Calculated properties

Calculations on Ca2Co4Ge3P (P4mm, no. 99) with DFT-PBEsol yield a D_calc of 6.21 g/cc, an energy above the convex hull of competing phases of 3 meV per atom and a Fermi-level density of states of 0.62 per eV per atom. Calculations on CsYTe4 (P4/nbm, no. 125) with r2SCAN+rVV10 yield a total magnetic moment per atom of 0.00 μB per atom. With DFT-r2SCAN, we obtain for the InGaN2(001) surface (I-42d, no. 122) (remark: may be polar) a γ_surf of 2.28 J/m^2. Calculations on the Ho4GeSi3(001) surface (Pmm2, no. 25) with DFT-r2SCAN yield a γ_surf of 1.11 J/m^2. Calculations on LuBi2O4Br (P4/mmm, no. 123) with r2SCAN+rVV10 yield a total magnetic moment per atom of 0.00 μB per atom. With DFT-r2SCAN, we obtain for the Zr2Pd3Cd(110) surface (P4/mmm, no. 123) a work function Φ of 3.92 eV. Calculations on MgCd3Se4 (P-43m, no. 215) with AMSET without the carriers' screening of phonons (r2SCAN's bands fitted to HSE06's, with spin-orbit coupling) yield a ratio of POP to total scattering rate for holes in the pristine crystal at T = 900 K of 94 %, a p-type power factor anisotropy at 900 K (AMSET, best-axis peak over worst-axis value at the same doping) of 1.0, a peak thermoelectric power factor (PF) for holes along the most favorable axis calculated with AMSET at 900 K of 11.5 μW/(cm K²), an electrical conductivity σ computed with AMSET for 10¹⁹ cm⁻³ hole doping at 900 K of 7 S/cm and an AMSET carrier mobility at a p-type doping level of 10¹⁹ cm⁻³ and T = 900 K of 5 cm²/Vs. With DFT-r2SCAN, we obtain for the P4ON6(011) surface (Pnnm, no. 58) a γ_surf of 0.89 J/m^2. With DFT-r2SCAN, we obtain for rock-salt HfN (Fm-3m) a modulus of rigidity (G) of 166 GPa and a Young's modulus of 416 GPa. Experiment gives it a shear modulus of 202 GPa (cubic) and a Young's modulus of 464 GPa (NaCl type). With r2SCAN, with independent particles, we obtain for Ba2CuGa (R3m) an extinction coefficient k of the film at 365 nm of 1.47 and a film refractive index at 365 nm of 1.65. With r2SCAN+U, we obtain for Cs3MoF6 (Fm-3m) a calculated band gap of 3.80 eV. Calculations on Ga3Te (R-3m, no. 166) with r2SCAN+rVV10 yield an atomic volume of 22.0 Å³ per atom. With DFT-HSE06, we obtain for Ca2CdP2 (Cmc2_1, no. 36) a calculated band gap of 2.02 eV. In experiments on it, the optical gap is 1.98 eV (at an unstated temperature, by optical measurements). Calculations on CdSe (P3_221, no. 154) with DFT-r2SCAN yield a formation energy from the elements of -0.68 eV atom⁻¹. When CdSe (α, P63mc) is measured, the formation enthalpy is -136.6 kJ/mol (298.15 K, emf). Calculations on BaPd2SnAs (P2_1/m, no. 11) with DFT-r2SCAN yield a D_calc of 8.00 g/cc, an energy above the convex hull of competing phases of 41 meV per atom, a cohesive energy per atom of 4.06 eV atom⁻¹ and a Fermi-level density of states of 0.51 per eV per atom. With DFT-r2SCAN, we obtain for the (311) surface of Pb2MgWO6 (Fm-3m) (remark: perhaps lowered by a distortion) a γ_surf of 0.79 J/m^2. Calculations on BeSe (P6_3/mmc, no. 194) with DFT-r2SCAN yield an electronic dielectric permittivity εel (r2SCAN meta-GGA) of 10.14. As measured, BeSe (F-43m) has an electronic permittivity of 6.1. With DFT-HSE06, we obtain for Sr2OSe (Pmmn, no. 59) a formation energy from the elements of -2.47 eV atom⁻¹. Calculations on NaGaTe2 (I4/mcm) with r2SCANh (remark: without LO-TO splitting) yield a highest-frequency Γ mode without LO–TO splitting of 235 cm^-1. With r2SCAN+rVV10, we obtain for KCuZnTe2 (I-4m2, no. 119) a total magnetic moment per atom of 0.00 μB per atom. Calculations on SrMgCrF7 (P2_1/c, no. 14) with r2SCAN+U yield a modulus of rigidity (G) of 28 GPa and a Young's modulus of 72 GPa. With r2SCAN, from the optical spectrum, we obtain for Co3NiSi8 (Pm-3m, no. 221) a ħω_p (Drude) of 5.96 eV. With DFT-r2SCAN, we obtain for the TiB(102) surface (Pnma, no. 62) a work function Φ of 4.20 eV. Calculations on Fe3Co (P4/mmm) (double counting: fixed, kelvin: 600, wavelength: 250) with r2SCAN+DMFT at 600 K with a fixed double counting, paramagnetic, from the conductivity under 0.5 eV yield a plasma energy from the DMFT conductivity integrated up to 0.5 eV of 5.46 eV.